DFT results

rhombohedral Ge1 Mg2 O6 Sn1 (R3) (+0.5% isotropic strain within the (0001) plane) was studied in PBE, where its average volume per atom equals 10.9 Å³/atom.

Within PBE+U, monoclinic Hg1 Ni1 O7 P2 (C2/c) is found to have a magnetic moment of 0.18 μB per atom.

Within HSEsol, tetragonal Ca2 O6 Pb1 Ti1 (P4/mmm) is found to have a theoretical direct band gap of 2.575 eV.

Within PBE, trigonal Fe1 Li2 P2 S6 (P312) is found to have a maximum local spin moment of 3.232 Bohr magnetons.

orthorhombic Ge1 O6 Si2 (C222) ((100) biaxial strain, ε_∥ = +2%, ε_⊥ = 0) was studied in rigid-ion Morse (force field), where its E_strained − E_unstrained equals 10.56 meV/atom and its ⟨σ_∥⟩ (tension positive) equals 5.499 GPa.

Within PBEsol, orthorhombic Pd1 Si2 Ti1 (Pmc2₁) is found to have a first-shell Pd bond distance (max.) of 2.768 Å.

Within mBJ, rhombohedral Ga1 P1 (R-3m) (-1.6% isotropic strain within the (10-10) plane) is found to have a theoretical band gap of 1.51 eV. Measurements on unstrained Ga1 P1 (phase not stated) find a band gap of 2.24 eV (indirect, approximate).

cubic Ge1 Si1 Ta6 (Pm-3) was studied in PBEsol, where its lowest zone-center optical phonon frequency (negative if imaginary) equals 30.10 cm^-1.

monoclinic Co4 Ni1 O8 Pd1 Pt2 (C2/m) was studied in MACE-MPA-0 (machine-learned potential), where its average volume per atom equals 10.8 Å³/atom.

Within SevenNet-l3i5 (machine-learned potential), B2 RuTi is found to have a formation energy of -0.79 eV/atom. When it is measured, the formation enthalpy is -154 kJ/mol (by calorimetry).

Within SevenNet-l3i5 (machine-learned potential), Mg2HfGeO6 (R3) is found to have a bulk modulus K of 147 GPa.

Within PBE, tetragonal Cl4 I1 K5 (P4/mmm) is found to have a CBM effective mass of 0.44 m0.

ilmenite LiNbO₃ was studied in HSE06@PBE, where its theoretical band gap equals 5.88 eV. As measured, LiNbO3 (R3c) has an optical gap of 3.78 eV.

tetragonal Cs1 Cu1 Na2 Se2 (P4mm) (in the CsNa₂CuTe₂ lattice) was studied in r2SCAN, where its theoretical band gap equals 0.80 eV.

Within GFN1-xTB (tight binding), GaAlP2 (P3m1) (at 6 GPa) (remark: without LO-TO splitting) is found to have a highest phonon wavenumber at q = 0 (without LO–TO splitting) of 444 cm^-1.

orthorhombic Mo2 Re1 Se8 W1 (Pmm2) (+1% isotropic strain within the (010) plane) was studied in optB88-vdW, where its density of electronic states g(E) within roughly 0.4 eV on either side of the Fermi level equals 0.254 states/eV per atom, its E_strained − E_unstrained equals 2.259 meV/atom and its ⟨σ_∥⟩ (tension positive) equals 1.512 GPa.